Calculated properties

We ran HSE06@PBE on a (110)-oriented Si₃Ge₂C₃ surface (No. 42) (9.5 Å thick film) and found that its computed smallest direct gap is 0.736 eV.
When a nanosheet of GaSe (No. 12) (3L) is calculated with rev-vdW-DF2, the computed smallest direct gap is 1.528 eV. In the lab, bulk GaSe (P-6m2) shows a smallest direct gap of 2.13 eV (10 K, quoted from Cingolani 1988).